Computed values

LaMgP2Pt2 (space group P-3m1) by PET-OMat-S (machine-learned potential) => wavenumber of the lowest-lying optical phonon at the Brillouin zone centre (negative if imaginary) 55.63 cm^-1
Cs2KLa3Te6 (space group C2/m) by DFT-HSE06 => calculated energy gap 2.28 eV
cesium hexafluoronickelate(IV) (Cs2NiF6) (space group Fm-3m) by DFT-r2SCAN => atomic volume 19.4 Å³/atom
HgInPSe (space group R3m) by DFT-r2SCAN => cell length a 4.235 Å, cell length c 21.15 Å, density 6.449 g/cm3, average nearest-neighbour interatomic distance 2.536 Å
cubic vanadium carbide by PET-OMAD-S (machine-learned potential) => atomic volume 8.7 Å³/atom; vs lab value: volume = 9.14 Å³/atom (diffraction)
GaAlS2 (space group P-6m2) by DFT (LDA) => calculated energy gap 1.22 eV
Ag2AlInS3Se (space group P1) by DFT-HSE06 => heat of formation -0.71 eV atom⁻¹
Mg5S4Te (space group I-4m2), -1% biaxial strain in the (001) plane by r2SCAN+D3(BJ)-ATM => static dielectric constant 6.5
I4PbTl2 (space group C2/m) by DFT-HSE06 => density 5.915 g/cm3, average nearest-neighbour interatomic distance 3.305 Å, cell length a 15.86 Å, lattice parameter b 4.641 Å, cell length c 10.05 Å, angle between the a and c axes of the conventional cell 121.5 degrees
Mo2Si3Ti (space group Amm2), +0.75% uniaxial strain along [010] by rev-vdW-DF2 => electronic DOS in a window of about ±0.2 eV centered on the Fermi energy 0.171 states/eV per atom, strain energy per atom 0.757 meV/atom, uniaxial stress (tension positive) 2.224 GPa
Ga2LiSc (space group R-3m), on the lattice of ScCuGa2 by DFT-r2SCAN => intrinsic resistivity at 300 K 22.7 μΩ·cm
Fe5Ga (space group Cmmm), -1.6% biaxial strain in the (001) plane by MS-PBEl => electronic DOS in a window of about ±0.2 eV centered on the Fermi energy 0.612 states/eV per atom, spin polarization near the Fermi level -20.43 %, largest on-site spin moment 2.552 μB
Al4InSb5 (space group I-4), on the lattice of GaAl4Sb5 by DFT-r2SCAN => wavenumber of the lowest-lying optical phonon at the Brillouin zone centre (negative if imaginary) 67.75 cm^-1, average ε∞ 10.62, zero-frequency electronic refractive index (directional average) 3.259
cubic rubidium borohydride (space group F-43m) by DSH => calculated energy gap 9.86 eV
Mg3Te4Zn (space group P-43m) by PBEsol+D3 (remark: doubtful: it includes the strain energy of another functional's geometry) => ΔE_mix vs. F-43m ZnTe and F-43m MgTe 15.20 meV/atom
Mg2NiZn3 (space group R-3m) by revTPSS => electronic DOS in a window of about ±0.2 eV centered on the Fermi energy 0.313 states/eV per atom
CFeY2Zn (space group P4/mmm), +3.6% uniaxial strain along [110] by optB86b-vdW => electronic DOS in a window of about ±0.2 eV centered on the Fermi energy 0.442 states/eV per atom, strain energy per atom 7.408 meV/atom, uniaxial stress (tension positive) 3.812 GPa
AlInO2 (space group Cm) by rVV10 => heat of formation -2.18 eV atom⁻¹
hexagonal-diamond germanium by DFT-PBEsol => atomic volume 22.8 Å³/atom; vs lab value: Ge (Fd-3m): volume = 22.64 Å³/atom (298 K, diffraction)
CuNb2Ru (space group P4/mmm) by PET-OMat-S (machine-learned potential) => arithmetic mean of the Voigt and Reuss shear moduli 62.36 GPa, E_VRH 168.9 GPa, elastic stiffness constant C11 225.9 GPa, elastic stiffness constant C12 180.8 GPa, elastic stiffness constant C13 163.9 GPa, elastic stiffness constant C33 267.3 GPa
Cu2GeTe3 (space group Imm2), -0.75% uniaxial strain along [001] by HISS => electronic DOS in a window of about ±0.2 eV centered on the Fermi energy 0.033 states/eV per atom
AlLuO8Ta2 (space group Cmmm) by DFT-HSE06 => calculated direct gap Eg,dir 4.133 eV
MgPt2Ta (space group P4/mmm) by DFT-HSE06 => calculated energy gap 0.00 eV
Al5Si3Sr2 (space group P-4m2) by DFT-r2SCAN => heat of formation -0.20 eV atom⁻¹
KBa2SbO5 (space group Immm) by DFT-PBEsol (remark: without LO-TO splitting) => top zone-centre optical mode 599 cm^-1
Cd3Hg2Se2Te3 (space group R3m) by PET-OMAD-S (machine-learned potential) => elastic stiffness constant C44 11.69 GPa, Poisson's ratio (Hill) 0.359, longitudinal sound velocity vl (polycrystalline) 3.038 km/s, polycrystalline transverse sound velocity 1.425 km/s, Debye temperature from elastic wave velocities 150.5 K
AsAu2S4Sb (space group P1), -3% biaxial strain in the (010) plane by TASK => calculated energy gap 1.86 eV
lead dioxide (PbO2) (space group I4/m), -3% uniaxial strain along [110] by TM => calculated energy gap 0.57 eV; vs lab value: unstrained PbO2 (β, P42/mnm): optical gap = 1.7 eV
InGa2P3 (space group I-4m2), -1.2% biaxial strain in the (001) plane by DFT-HSE06 => calculated energy gap 2.11 eV
zirconium disulfide (ZrS2) (space group R-3m), -1% biaxial strain in the (0001) plane by GW (G0W0@r2SCAN) => calculated energy gap 1.84 eV; vs lab value: unstrained ZrS2 (P-3m1): band gap = 1.78 eV (single crystal, optical absorption)
KMg4Sb3 (space group P4/mmm), at 2 GPa by HISS+SOC => atomic volume 28.6 Å³/atom
HfVGe (space group P4/nmm) by DFT-PBEsol => atomic volume 16.1 Å³/atom